DFT results

Co$_3$Cu (space group Cmmm, orthorhombic)
functional: DFT-PBEsol
net magnetization: 1.21 Bohr magnetons per atom

LiNi$_4$Au$_2$Cd (space group Pmmm, orthorhombic), lattice parameters set to LiPt$_4$Au$_2$Cd values
functional: DFT (LDA)
calculated energy gap: 0.00 eV

InAl2Sb3 (space group P3m1)
functional: DFT (LDA)
incompressibility: 53 GPa

FeCrB7C (space group Pm)
functional: DFT (r2SCAN)
remark: doubtful: it includes the strain energy of another functional's geometry
enthalpy of formation: 0.01 eV per atom

Al$_6$PAs$_3$Sb$_2$ (space group Pmm2, orthorhombic)
functional: DFT-PBE
remark: doubtful: it includes the strain energy of another functional's geometry
enthalpy of formation: -0.36 eV per atom

BaSrCd$_4$As$_4$ (space group P$\bar{3}$m1, trigonal), at p = 2 GPa
functional: PBE0@PBE
calculated E$_g$ (direct): 1.534 eV

In2PSb (space group P3m1), +1% biaxial strain in the (0001) plane
functional: DFT (LDA)
perpendicular strain ε$_⊥$ along the (0001) normal: -0.547 %

MgCd$_3$Zn$_2$S$_6$ (space group P3m1, trigonal), (0001) biaxial strain, ε = +1%
functional: DFT-PBE
unit cell dimension a: 4.084 angstrom
c-axis length: 19.81 angstrom
mass density: 3.972 g cm⁻³
mean nearest-neighbour (NN) spacing: 2.444 angstrom
shortest Zn–neighbor distance in the first coordination shell: 2.352 angstrom
longest Zn–neighbour distance in the first coordination sphere: 2.455 angstrom

PbAl2HfO6 (space group I-42m)
functional: HSE06@PBE
calculated energy gap: 3.74 eV

InNi3 (space group Pmmm)
functional: PET-OMat-S (machine-learned potential)
minimum optical phonon frequency ω$_{min}$ at the Γ point (imaginary modes negative): 129.5 1/cm

Zn2SSe (space group P-4m2), +3% biaxial strain in the (100) plane, other dimensions held
functional: mBJ
calculated E$_g$ (direct): 2.848 eV

KNaFe2F7 (space group Imm2)
functional: DFT (r2SCAN)
maximum site-projected spin moment: 4.170 μ_B

CdZnSn$_2$Sb$_4$ (space group I$\bar{4}$, tetragonal)
functional: MACE-MPA-0 (machine-learned potential)
arithmetic mean of the Voigt and Reuss shear moduli: 12.95 GPa
E$_{VRH}$: 35.21 GPa
C$_{11}$: 50.84 GPa
C$_{12}$: 35.74 GPa
C$_{13}$: 36.89 GPa
C$_{33}$: 54.79 GPa

TiMoHf2 (space group Fm-3m)
functional: PET-OMat-S (machine-learned potential)
incompressibility: 117 GPa

InS (space group P$\bar{6}$m2, hexagonal), (0001) biaxial strain, ε = -1.5%
functional: PBE+D3(BJ)
volume: 25.5 Å³/atom
lab value: unstrained InS (Pnnm): volume = 23.29 Å³/atom (diffraction)

Cs$_2$CdSe$_2$O$_6$ (space group R$\bar{3}$m, rhombohedral)
functional: DFT (r2SCAN)
calculated E$_g$ (direct): 4.473 eV